Computed values

* rocksalt cadmium telluride: r2SCAN+rVV10 formation energy from the elements -0.40 eV/atom [expt.: CdTe (β, F-43m): formation enthalpy -100 kJ/mol]
* Li3Ni2Ga3 in R-3m: r²SCAN formation energy from the elements -0.34 eV/atom
* GaNaOS in Cmcm: r2SCAN+rVV10 formation energy from the elements -1.56 eV/atom
* Mg3CdTe4 in I-42m: r2SCAN+rVV10 formation energy from the elements -0.90 eV/atom
* CaNaPd₆ in P6₃/mmc: r²SCAN formation energy from the elements -0.24 eV/atom
* Ba₂PtSe in P6₃/mmc: r2SCAN+rVV10 formation energy from the elements -1.54 eV/atom
* B₂HfO₅ in P2₁/c: r²SCAN formation energy from the elements -3.04 eV/atom
* Al₂LiPt in Fm3̄m: r²SCAN formation energy from the elements -0.89 eV/atom
* N₁₂Ni₁₁PbZr₃₆ in Pmm2: r²SCAN formation energy from the elements -1.03 eV/atom
* HfLu₂MgO₆ in R3̄: r²SCAN formation energy from the elements -3.61 eV/atom
* K3Na3Ge4O in P63mc: r²SCAN formation energy from the elements -0.47 eV/atom
* C₃MoTi₂ in P6₃/mmc: r²SCAN formation energy from the elements -0.76 eV/atom
* MgNb2O6 in C2/c: HSE formation energy from the elements -2.79 eV/atom [expt.: MgNb2O6 (Pbcn): formation enthalpy -2576 kJ/mol (powder, DSC heat of reaction of MgO with Nb2O5)]
* Mg₃Sc in I4̄3m: BEEF-vdW formation energy from the elements 0.00 eV/atom
* tetragonal bismuth chloride oxide in P4/nmm: r2SCAN+D4 formation energy from the elements -1.48 eV/atom [expt.: formation enthalpy -365.3 kJ/mol (E0_1 type, 298 K)]
* Ca₅O₁₈Os₃Y₄ in Pc: r²SCAN formation energy from the elements -2.78 eV/atom
* Ruddlesden-Popper Al₂La₂O₇Sr: r²SCAN formation energy from the elements -3.51 eV/atom
* Cr₂O₁₂SiZr₂ in Pbcn: BEEF-vdW formation energy from the elements -2.52 eV/atom
* BaGeOs₂Sc₄Sn in P4/nmm: r²SCAN formation energy from the elements -0.65 eV/atom
* Gd₂O₂Se₃V₂ in C2/m: r²SCAN formation energy from the elements -2.27 eV/atom
* As₄Ni₃RhSe₄ in P1: r²SCAN formation energy from the elements -0.39 eV/atom
* C₃₁LuTi₃₀ in R3̄: r²SCAN formation energy from the elements -0.95 eV/atom
* As₃Nd₂Th in Immm: r2SCAN+rVV10 formation energy from the elements -1.76 eV/atom
* Ag₄Ba₄HIn₁₆ in Pmm2, no spin: r²SCAN formation energy from the elements -0.33 eV/atom
* Na7EuBe8SiO4(AsO4)7 in C2: PBE0 formation energy from the elements -2.12 eV/atom
* CsCu3Sc12Ge3Te12 in P-62m: r²SCAN formation energy from the elements -1.21 eV/atom
* Al₇Pt₂Ti in I4/mmm: r²SCAN formation energy from the elements -0.76 eV/atom
* BrCu₃FGaLa₅Si₄ in R3m: r2SCAN+rVV10 formation energy from the elements -1.18 eV/atom
* Al₂Fe₅Ga in I4/mmm: r²SCAN formation energy from the elements -0.11 eV/atom
* C₂In₂Ta₃ in P6₃/mmc: r²SCAN formation energy from the elements -0.48 eV/atom
* 6H-strontium manganite: HSE formation energy from the elements -2.30 eV/atom
* GaS₂ in P4̄m2: optB86b-vdW formation energy from the elements -0.33 eV/atom